Calculated properties

Q: What does PET-MAD-S 1.6+D3(BJ) (machine-learned potential) give for rhombohedral Ca$_{3}$AtI$_{5}$ (space group No. 146)?
A: The bulk modulus B$_{0}$ is 13 GPa.

Task: estimate the DFT-r2SCAN result for orthorhombic Cs$_{2}$PbClI$_{2}$Br$_{3}$ (space group No. 42).
Answer: Γ-point frequency of the computational cell's topmost phonon branch 220.5 cm⁻¹

Q: What does r2SCAN+D3(BJ) give for monoclinic SiSe$_{2}$ (space group No. 15)?
A: The volume per atom is 28 A^3/atom.
As measured, SiSe2 (Ibam) has a volume of 28.25 Å³/atom (diffraction).

Q: What does PET-OMat-S (machine-learned potential) give for triclinic MgBeSn$_{2}$P$_{2}$As$_{2}$ (space group No. 1) (+3% biaxial strain in (001), no Poisson relaxation)?
A: The E(ε) − E(0) is 16.03 meV atom⁻¹ and the average in-plane normal stress (+ tensile, − compressive) is 3.335 GPa.

Task: estimate the DFT-r2SCAN result for Cd3Hg3Se5Te (space group P3m1).
Answer: ΔE$_{f}$ -0.5 eV atom⁻¹

Task: estimate the DFT-PBEsol result for tetragonal CuNb$_{2}$Sb$_{3}$ (space group No. 115) (remark: without LO-TO splitting).
Answer: highest Γ-point phonon frequency 229 cm⁻¹

Task: estimate the DFT-r2SCAN result for rhombohedral NaTlI$_{2}$ (space group No. 160).
Answer: m$_{h}$* (harmonic average over directions) 0.777 m_0

Q: What does DFT-PBEsol give for tetrarooseveltite (BiAsO$_{4}$)?
A: The volume per atom is 13 A^3/atom.
Experimentally, it has a volume of 12.58 Å³/atom (diffraction).

Task: estimate the DFT-HSE06 result for hexagonal Zn$_{6}$SeS$_{5}$ (space group No. 189).
Answer: volume per atom 17 A^3/atom

Q: What does DFT-HSE06 give for Sr2PtNi3 (space group R-3m) (on the lattice of Sr2PtPd3)?
A: The D(E) averaged from about 0.2 eV below to about 0.2 eV above E$_{F}$ is 0.372 states/eV per atom.

Q: What does DFT-PBEsol give for orthorhombic Y$_{2}$ZnSi (space group No. 38)?
A: The ΔE$_{f}$ is -0.6 eV atom⁻¹.

Task: estimate the DFT-PBEsol result for orthorhombic ordered BaSn$_{0.5}$Ge$_{0.5}$ (space group No. 38).
Answer: bulk modulus B$_{0}$ 32 GPa

Q: What does PET-OMat-S (machine-learned potential) give for InGa3PBi3 (space group Pmm2) (remark: without LO-TO splitting)?
A: The highest Γ-point phonon frequency is 259 cm⁻¹.

Q: What does vdW-DF-C09 give for cubic Ba$_{4}$Pt (space group No. 221) (remark: without LO-TO splitting)?
A: The highest Γ-point phonon frequency is 122 cm⁻¹.

Task: estimate the DFT-PBEsol result for monoclinic RbKS$_{5}$ (space group No. 8) (4.5 GPa) (remark: doubtful).
Answer: mean clamped-ion dielectric constant 5.764 and mean long-wavelength refractive index 2.401

Task: estimate the DFT-r2SCAN result for monoclinic ordered MoGe$_{0.5}$Si$_{1.5}$ (space group No. 5) (at the lattice parameters of Ti$_{2}$GeSi$_{3}$).
Answer: nearest-neighbor distance averaged over all atoms 2.551 Å and average distance from the Mo site to its 10 nearest neighbors 2.698 Å

Q: What does DFT-r2SCAN give for orthorhombic Sr$_{2}$CaMgZn$_{2}$N$_{4}$ (space group No. 38)?
A: The ΔE$_{f}$ is -0.6 eV atom⁻¹.

Task: estimate the rVV10 result for trigonal Sn$_{2}$Sc$_{2}$Se$_{5}$ (space group No. 164) (remark: without LO-TO splitting).
Answer: highest Γ-point phonon frequency 248 cm⁻¹

Task: estimate the DFT-HSE06 result for BeZn2SeTeS (space group Cm, No. 8).
Answer: theoretical direct band gap 2.393 eV

Q: What does DFT-PBEsol give for cubic Be$_{4}$SO$_{7}$ (space group No. 216)?
A: The volume per atom is 8 A^3/atom.

Q: What does DFT-r2SCAN give for rhombohedral In$_{2}$Al$_{5}$P$_{3}$Sb$_{4}$ (space group No. 160) (remark: doubtful: the gap is so narrow that the bands may be inverted)?
A: The m$_{h}$* (harmonic average over directions) is 0.217 m_0.

Q: What does DFT-PBEsol give for monoclinic Cd$_{5}$ZnSe$_{4}$Te$_{2}$ (space group No. 8)?
A: The volume per atom is 29 A^3/atom.

Task: estimate the PET-MAD-S 1.6+D3(BJ) (machine-learned potential) result for monoclinic CdBiSbF$_{8}$ (space group No. 8).
Answer: softest optical mode frequency at q = 0 (negative if unstable) 58.27 cm⁻¹

Task: estimate the r2SCAN+D3(BJ)-ATM result for monoclinic ordered GaSb$_{0.5}$As$_{0.5}$ (space group No. 8).
Answer: volume per atom 25 A^3/atom